At the PBEsol level, Sn incorporated on the Al sublattice (Sn_Al) (site 2 of 5) in Al7Cu [#10] (1-in-28 replacement) shows a lattice parameter along the a axis of 4.877 Å, a lattice parameter b of 2.863 Å, a cell parameter along the c axis of 9.199 Å, a mean distance between the dopant and its 12 nearest neighbours of 2.927 Å and a relative change in volume per atom of 1.975 %. At the PBEsol level, a neutral Sc vacancy (V_Sc) in MgAgAs-type SnAuSc (supercell of 24 atoms) shows a mean outward NN displacement Δr around the defect of 0.012 Å and a largest displacement magnitude among host-lattice atoms of 0.056 Å. According to PBEsol, ordered Co2Hf0.5Zr0.5Si1.5Ge0.5 [#38] has an electronic DOS in a window of about ±0.4 eV centered on the Fermi energy of 0.595 states/eV per atom and a mixing energy relative to Co4HfZrSi4 and Co4HfZrGe4 in the Cmmm structure of 1.627 meV/atom. According to PBE, the (010) Al2GaSb3 surface [#44] (thickness t = 19.8 Å) has an ionization potential (IP) of 4.69 eV. According to PW91, the (111) bcc tungsten surface (thickness t = 6.4 Å) (remark: doubtful: it includes the strain energy of another functional's geometry) has a surface energy of 3.60 J/m^2. Experiment gives W (Im-3m) a mean surface energy of 2.9 J/m². According to WC, the (11-20) surface of Zn2AsBr [R3m] (8.1 Å film) has a calculated direct band gap of 1.224 eV. At the PBE+D3(BJ) level, SnHfS2Se2 [#10] shows a lowest optical phonon frequency at Γ (imaginary shown as negative) of 40.54 cm^-1. According to PBE0, Bi incorporated on the Sn sublattice (Bi_Sn) in ordered Sn0.25Ge0.25Si0.5O2 [#6] (1-in-4 replacement) has a calculated widest band gap in the vicinity of the Fermi level of 1.958 eV and a calculated gap between the highest occupied and lowest unoccupied levels of 0.000 eV. At the PBEsol level, the (100) CoRh surface [#12] (thickness t = 4.2 Å) shows a vacuum work function of 5.17 eV. At the r2SCAN+D3(BJ) level, a two-dimensional (2D) nanosheet of lithium hydroxide [#129] (4 monolayers) shows a thickness d from the bottommost to the topmost atom of 16.03 Å and an average layer spacing d_avg of 4.139 Å. According to PBEsol, a neutral B vacancy (V_B) in manganese diboride [#191] (24-atom host supercell, B-rich regime) has an E_f of 0.58 eV. At the PBE level, ZrHf5C6 [C2/m] shows a heat of formation of -1.00 eV atom⁻¹. At the HSE06 level, a (001) thin film of ordered Mg0.5Zn0.5O (ca. 11 Å thick) shows a conduction band minimum below the vacuum level of 2.52 eV. At the PBEsol level, the (110) surface of MnRh [Pm-3m] (12.7 Å film) shows a calculated band-gap energy of 0.00 eV. At the PET-OMAD-S (machine-learned potential) level, AlGaIn4P6 [#8] shows a K_0 of 70 GPa. At the PBE level, ordered Zr0.5Ti0.5O2 [#119] (remark: doubtful: it includes the strain energy of another functional's geometry) shows a heat of formation of -3.19 eV atom⁻¹. Experimentally, Zr0.5Ti0.5O2 (orthorhombic alpha-PbO2 type, disordered, Pbcn) has a formation enthalpy of -3.481 eV/atom (powder, 298 K, oxide-melt solution calorimetry with tabulated oxide enthalpies).